DFT results

We ran PBE+D2 on ordered GeS0.25Se0.5Te0.25 (space group Cm) and found that its mean electron effective mass is 0.23 electron masses.

We ran PET-OMat-S (machine-learned potential) on Mn2YBaO5 (space group P4/mmm) (remark: not the ground state) and found that its shear modulus (Hill average) is 58.13 GPa, its Young's modulus (Hill average) is 149.1 GPa, its elastic constant C11 is 223.4 GPa, its elastic constant C12 is 133.8 GPa, its elastic constant C13 is 53.08 GPa and its elastic constant C33 is 151.6 GPa.

We ran PBE+D4 on beta-silicon carbide and found that its volume is 10.3 Å³ per atom. Experimentally, it has a volume of 10.35 Å³/atom (diffraction).

When wurtzite gallium phosphide (space group P63mc) ((10-10) plane strained biaxially by +2%) is calculated with DFT (PBEsol), the energy relative to the unstrained cell is 8.601 meV/atom and the mean in-plane stress, positive in tension is 3.505 GPa.